At the HSE06 level, MgTiN₂ [R3̄m, No. 166] shows a calculated band gap of 1.3 eV.

At the r²SCAN level, VAlB₄ [Immm, No. 71] shows a calculated band gap of 0.0 eV.

At the HSE06 level, Bi₂Ge₂S₅ [P3̄m1, No. 164] shows a calculated band gap of 1.0 eV.

In experiments on AlN (P63mc), the band gap is 6.2 eV (2H, direct). At the HSE06 level, wurtzite aluminum nitride [P6₃mc, No. 186] shows a calculated band gap of 5.6 eV.

At the HSE06 level, ordered Mg₀.₅Cd₀.₅Te [I4̄2d, No. 122] shows a calculated band gap of 2.4 eV.

According to r²SCAN, MgPt₃O₆ [Cmmm, No. 65] has a calculated band gap of 0.5 eV.

At the HSE06 level, CaAs₂O₆ [P3̄1m, No. 162] shows a calculated band gap of 5.7 eV.

At the G0W0 with spin-orbit coupling level, LiAgGa₂Te₄ [I4̄, No. 82] shows a calculated band gap of 1.9 eV.

At the HSE06 level, Sc2V3O8 [C2] shows a calculated band gap of 1.5 eV.

According to DD-RSH-CAM with spin-orbit coupling, ordered CuIn₀.₅Al₀.₅SeS [P1, No. 1] has a calculated band gap of 2.3 eV.

According to r²SCAN, Mg₃AsN [Pnma, No. 62] has a calculated band gap of 2.0 eV.

At the r²SCAN level, SmAgO₂ [R3̄m, No. 166] (remark: 4f levels left out) shows a calculated band gap of 2.9 eV.

According to HSE06, silver hexachlororhenate (Ag₂ReCl₆) [R3̄, No. 148] has a calculated band gap of 2.5 eV.

According to HSE06, chalcopyrite CuBSe₂ has a calculated band gap of 2.4 eV.

As measured, Cu3NbSe4 (P-43m) has a band gap of 2.17 eV (powder, diffuse reflectance edge). According to HSE06, sulvanite Cu3NbSe4 [P-43m] has a calculated band gap of 2.2 eV.

At the r²SCANh level, lithium zinc germanate (Li₂ZnGeO₄) [Pc, No. 7] shows a calculated band gap of 4.8 eV.

According to HSE06, Ag₂HgSe₂ [P2₁/c, No. 14] has a calculated band gap of 0.9 eV.

At the HSE06 level, NbTe4Br [P-1] shows a calculated band gap of 0.8 eV.

According to r²SCAN, TiSn₇O₁₆ [Immm, No. 71] has a calculated band gap of 2.3 eV.

According to r²SCAN, Y2AsBr2 [R-3m] has a calculated band gap of 0.0 eV.

According to HSE06, Lu(SeO₃)F [P1̄, No. 2] has a calculated band gap of 5.7 eV.

According to HSE06, La₃Sc₂Ga₃O₁₂ garnet has a calculated band gap of 5.0 eV.

At the HSE06 level, BaCuCl₃ [P2₁/c, No. 14] shows a calculated band gap of 4.5 eV.

At the TASK level, SrZn₂O₃ [Cmc2₁, No. 36] shows a calculated band gap of 3.2 eV.